First-principles data

compound	symmetry	case	theory	remark	result	lab value
MnFe8Pt3	Pmmm	-	HSE06	not the ground state; doubtful: it relaxed to a cell whose proportions differ from the given one's by over 8%	mean atomic volume 13.9 A^3/atom	-
TiCs2Cl4IBr	I4mm	-	MACE-MPA-0 (machine-learned potential)	-	C44 4.74 GPa; ν_VRH 0.213; aggregate compressional wave velocity VP 1.881 km s⁻¹; vt (polycrystal) 1.137 km s⁻¹; Debye temperature (elastic) 112.4 K	-
LiGaO2	P63/mmc	-	PBEsol	-	mean atomic volume 10.8 A^3/atom	LiGaO2 (Pna21): volume = 10.75 Å³/atom (diffraction)
Ta5W4Co	P4/mmm	-	HSE06	-	formation energy per atom -0.03 eV/atom	-
Pt2Zn4GaSi (platinum zinc gallium silicide)	P-6	-	TM	doubtful: it includes the strain energy of another functional's geometry	relative energy vs. P-6m2 ordering -17.06 meV atom⁻¹	-
Co2S (cobalt sulfide)	Cmcm	-	vdW-DF	-	density of states within about 0.2 eV of the Fermi energy 0.953 states/eV per atom	-
C18H8N4O2	C2/m	+2% uniaxial strain along [100]	r2SCAN+D3(BJ)	-	maximum distance from N to its first-shell neighbors 1.359 Å; mean strain normal to the load axis -0.721 %	-
Zr2Ti2W3N7 (zirconium titanium tungsten nitride)	R3m	-	HSE06	doubtful: it includes the strain energy of another functional's geometry	formation energy per atom -0.90 eV/atom	-
ZrTa2Ti3Sn3	Amm2	-	optB88-vdW	-	mean atomic volume 19.7 A^3/atom	-
La3CP	Cmcm	-	r2SCAN	-	density of states within about 0.2 eV of the Fermi energy 0.856 states/eV per atom; Voigt–Reuss–Hill shear modulus 32.22 GPa; polycrystalline Young's modulus (Hill) 81.64 GPa; ν_VRH 0.267; aggregate compressional wave velocity VP 4.059 km s⁻¹; vt (polycrystal) 2.289 km s⁻¹	-
H3CdSI3	P1	-	PET-MAD-S 1.6+D3(BJ) (machine-learned potential)	-	bulk modulus B0 11 GPa	-
Al5GaP4N2	Cm	-	LDA	doubtful: it includes the strain energy of another functional's geometry	formation energy per atom -0.68 eV/atom	-
RuO4	C2/c	-2% biaxial strain in the (001) plane	optB88-vdW	-	calculated energy band gap 2.25 eV	-
HgCN2	P21/c	-1.5% biaxial strain in the (001) plane, other dimensions held	rev-vdW-DF2	-	median optical transition energy 5.835 eV; total energy per atom referenced to zero strain 3.107 meV atom⁻¹; average of the two in-plane principal stresses (tension taken as positive) -1.963 GPa	-
Hf-Co-Ni-Pt compound Hf4Co2NiPt	Pm	at 5 GPa	r2SCAN	-	maximum distance from Ni to its first-shell neighbors 2.698 Å; relative volume change -2.700 %	-
Ta-Nb-Co-Ni compound TaNbCo5Ni	P4/mmm	-	PET-OMat-S (machine-learned potential)	-	Voigt–Reuss–Hill shear modulus 114.2 GPa; polycrystalline Young's modulus (Hill) 290.1 GPa; C11 312.6 GPa; C12 151.5 GPa; C13 164.7 GPa; C33 306.4 GPa	-
LiGaCl4	I-4	-	DD-RSH-CAM	-	calculated energy band gap 8.97 eV	-
NiMoO3 (nickel molybdenum oxide)	R-3	-	PBEsol+SOC	-	total magnetic moment per atom 0.21 μ_B/atom	-
alpha-tetrathiafulvalene (C6H4S4)	P21/c	-	r2SCAN+rVV10	-	formation energy per atom 0.13 eV/atom	formation enthalpy = 0.2153 eV/atom (from the enthalpy of combustion)
ScGe2BiTe5	P3m1	biaxial ε∥ = -2%, (0001) plane	B1WC	-	calculated smallest valence-to-conduction band gap at the same k-point 1.265 eV	-
NbMo3CN3	Amm2	using the Zr3NbCN3 cell parameters	LDA	-	density of states within about 0.2 eV of the Fermi energy 0.741 states/eV per atom	-
Ru-Fe-Al compound Ru2FeAl	Fm-3m	AFM ↑↑↓↓	LDA	-	maximum local spin moment 2.334 μ_B	-
γ-lead tetragermanate	-	-	PBEsol	-	Debye temperature (elastic) 388.5 K	-
Pt-Au-Al compound Pt2AuAl	P4/mmm	-	EAM (force field)	doubtful: it relaxed to a cell whose proportions differ from the given one's by over 8%	min. optical phonon freq. at Γ (imag. as negative) 61.75 1/cm	-